Calculated properties

[r²SCAN] CaCuO2 [P4/mmm], +1.5% uniaxial strain along [110], other dimensions held: min. optical phonon freq. at Γ (imag. as negative) = 141.3 1/cm
[GGA-PBEsol] InAu3 [Pmmn], -1.5% (001) biaxial strain: V/N = 17.7 Å³ per atom [experiment: unstrained InAu3 (Pmmn): volume = 17.98 Å³/atom (diffraction)]
[optB88-vdW] CrVMoWC2 [P4mm], same cell size and shape as NbMoVCrC2: DOS within ~0.2 eV of EF = 0.565 states/eV per atom
[SevenNet-0 (machine-learned potential)] LuTaN2 [P63/mmc]: min. optical phonon freq. at Γ (imag. as negative) = 80.42 1/cm
[PET-MAD-S 1.6 (machine-learned potential)] GaV2C [R-3m] (remark: without LO-TO splitting): maximum zone-center phonon frequency (no LO-TO splitting) = 699 1/cm
[GGA-PBEsol] Al2InNAs2 [P3m1]: VRH shear modulus G = 37.42 GPa, Hill-averaged Young's modulus = 97.52 GPa, elastic modulus C11 = 139.2 GPa, elastic modulus C12 = 55.98 GPa, elastic modulus C13 = 46.90 GPa, elastic modulus C33 = 165.4 GPa
[HISS] 4H-Ag [P63/mmc], +1.2% uniaxial strain along [11-20]: calculated energy band gap = 0.00 eV [experiment: unstrained Ag (Fm-3m): band gap = 0 eV (a metal, no gap)]
[GGA-PBEsol] ZnIn2Se4 [P-42m]: incompressibility = 38 GPa
[DFT-LDA] CdZn2In2O6 [R3m]: calculated energy band gap = 0.48 eV
[HSE] Cs2SI2Cl2Br2 [Fmmm] (remark: doubtful: it includes the strain energy of another functional's geometry): mixing energy relative to Cs2SCl4Br2 and Cs2SI4Br2 in the I4/mmm structure = -35.03 meV/atom
[HSE] Al2NiMo [Fm-3m], +3% biaxial strain in (001), no Poisson relaxation: min. optical phonon freq. at Γ (imag. as negative) = 164.4 1/cm
[HSE06+D3(BJ)] P2OS2 [Cmc21]: V/N = 19.2 Å³ per atom
[r²SCAN] GeSi3C3Sn [Cm], +1% biaxial strain in the (010) plane, other dimensions held: average nearest-neighbor distance ⟨dNN⟩ = 2.010 Å, shortest center-to-vertex distance in the Ge coordination polyhedron = 2.267 Å, largest Ge–ligand distance in the first coordination shell = 2.450 Å
[GGA-PBEsol] ScMgSi2 [P4/mmm] (remark: without LO-TO splitting): maximum zone-center phonon frequency (no LO-TO splitting) = 327 1/cm
[DD-RSH-CAM] ErLuV2O8 [I-4]: net spin moment = 0.25 μB/atom
[DFT-LDA] TaSi [Pnma]: V/N = 14.8 Å³ per atom
[r2SCAN+D3(BJ)] TiZrTe6 [Pm]: density = 6.637 g cm⁻³, average nearest-neighbor distance ⟨dNN⟩ = 2.850 Å, lattice parameter a = 5.899 Å, lattice parameter b = 3.837 Å, lattice constant c = 10.10 Å, conventional-cell β = 97.94 °
[rVV10+U] Ga2MnS4 [I-4], +3% biaxial strain in (001), no Poisson relaxation: net spin moment = 0.71 μB/atom
[WC] NiS2 [Pnnm], on the lattice of NiSe2: DOS within ~0.2 eV of EF = 0.867 states/eV per atom
[HSE] Bi2InSc3O4 [Amm2]: formation energy = -2.25 eV/atom
[r2SCAN+D3(BJ)] Zn3Mg2SSe4 [R3m] (remark: doubtful: it includes the strain energy of another functional's geometry): formation energy = -1.09 eV/atom
[DFT-LDA] Ag3NaSiSe4 [P-43m]: formation energy = -0.15 eV/atom
[GGA-PBEsol] AgCdZrHf [P4mm]: elastic Debye temperature θD = 247.0 K
[HSE12s] SnSrRb2Te4 [I-42m] (remark: without LO-TO splitting): maximum zone-center phonon frequency (no LO-TO splitting) = 187 1/cm